vdW-DF2 predicts that W6P5N in P-62m, no. 189 (remark: doubtful: it includes the strain energy of another functional's geometry) has a ΔH_f of 0.01 eV per atom.
r²SCAN predicts that Ta2MoO6 in P4_2/mnm, no. 136 has a ΔH_f of -2.61 eV per atom.
LDA predicts that BaPtZn3 in I4mm (remark: doubtful: it includes the strain energy of another functional's geometry) has a ΔH_f of -0.33 eV per atom.
MACE-MPA-0 (machine-learned potential) gives TaW3Se8 in Pmm2, no. 25 (remark: doubtful: it includes the strain energy of another functional's geometry) a ΔH_f of -0.62 eV per atom.
OFR2 predicts that LuSc3HfN4 in Cm, no. 8 (remark: doubtful: it includes the strain energy of another functional's geometry) has a ΔH_f of -1.87 eV per atom.
PBEsol gives RbSe in P-62m, no. 189 a ΔH_f of -0.92 eV per atom.
r²SCAN predicts that Mg2FeGa3 in P6_3/mmc, no. 194 (remark: doubtful) has a ΔH_f of -0.09 eV per atom.
vdW-DF2 predicts that In2GeTe6 in C2/c, no. 15 (remark: doubtful: it includes the strain energy of another functional's geometry) has a ΔH_f of 0.02 eV per atom.
PBEsol+D3(BJ) gives Ca3SiO in Imma, no. 74 (remark: doubtful: it includes the strain energy of another functional's geometry) a ΔH_f of -1.62 eV per atom.
r²SCAN gives Au4Cu4In in I4/m, no. 87 a ΔH_f of -0.04 eV per atom.
PBEsol gives PdCoNiRhO6 in R3 (remark: doubtful: two programs disagree under PBEsol) a ΔH_f of -0.81 eV per atom.
r²SCAN predicts that TiSbP3 in Pm has a ΔH_f of -0.24 eV per atom.
LDA predicts that Ca4Ag3AuPb8 in I-42m, no. 121 (remark: doubtful: it includes the strain energy of another functional's geometry) has a ΔH_f of -0.37 eV per atom.
r²SCAN gives U3RuRh2Sn3 in P-6, no. 174 a ΔH_f of -0.58 eV per atom.
HSE06 predicts that MgVN2 in R-3m, no. 166 (remark: doubtful: it includes the strain energy of another functional's geometry) has a ΔH_f of -1.08 eV per atom.
r²SCAN gives Cu4MnHgGe2Te8 in Amm2, no. 38 a ΔH_f of -0.19 eV per atom.
HSE06 predicts that Cd3Se2Te in Fdd2, no. 43 (remark: doubtful: it includes the strain energy of another functional's geometry) has a ΔH_f of -0.69 eV per atom.
r²SCAN predicts that La4H3FCl8 in Imm2 (remark: doubtful: it includes the strain energy of another functional's geometry) has a ΔH_f of -2.42 eV per atom.
WC predicts that chalcopyrite CuFeS2 (remark: not the ground state; doubtful: it includes the strain energy of another functional's geometry) has a ΔH_f of -0.32 eV per atom. Measurements on it find a formation enthalpy of -194.9 kJ/mol (chalcopyrite, 298.15 K).
r2SCAN+rVV10 gives CuAlSeTe in Cc, no. 9 (remark: doubtful: it includes the strain energy of another functional's geometry) a ΔH_f of -0.55 eV per atom.
PBEsol predicts that Ag3AuSe2 in R32, no. 155 has a ΔH_f of -0.02 eV per atom. Experimentally, Ag3AuSe2 (I4132) has a formation enthalpy of -77 kJ/mol, or -0.133 eV per atom (at 298 K, by galvanic cell measurements).
mBEEF predicts that ZrV2B2 in I4/mmm (remark: doubtful: it includes the strain energy of another functional's geometry) has a ΔH_f of -0.62 eV per atom.
PET-OMAD-S (machine-learned potential) predicts that Mo2Sn2Se5S3 in Pm, no. 6 (remark: doubtful: it includes the strain energy of another functional's geometry) has a ΔH_f of -0.30 eV per atom.
PBEsol gives Sc8P4Se3S in Fmm2, no. 42 a ΔH_f of -1.73 eV per atom.
MACE-MPA-0 (machine-learned potential) predicts that Sc8Te11Se in C2 has a ΔH_f of -1.29 eV per atom.
r2SCAN+SOC predicts that Fr3Cu2AgSb2 in C2/m, no. 12 has a ΔH_f of -0.29 eV per atom.
PBEsol predicts that Rb3CrF6 in Fm-3m, no. 225 has a ΔH_f of -2.78 eV per atom.
PBEsol predicts that Co2Ag2Cu in C2/m, no. 12 has a ΔH_f of 0.32 eV per atom.
SevenNet-l3i5 (machine-learned potential) gives chalcopyrite CuInSe2 a ΔH_f of -0.44 eV per atom. Experiment gives it a formation enthalpy of -200 kJ/mol.
PBEsol gives Ba2AgCu in P2_1/m, no. 11 a ΔH_f of -0.09 eV per atom.
SevenNet-l3i5 (machine-learned potential) predicts that α-TeO2 in P4_12_12, no. 92 has a ΔH_f of -1.02 eV per atom. Experimentally, it has a formation enthalpy of -322.7 kJ/mol, or -1.115 eV/atom (298.15 K).
optB88-vdW gives SrZn4Ge3 in P4/mmm (remark: doubtful: it includes the strain energy of another functional's geometry) a ΔH_f of -0.19 eV per atom.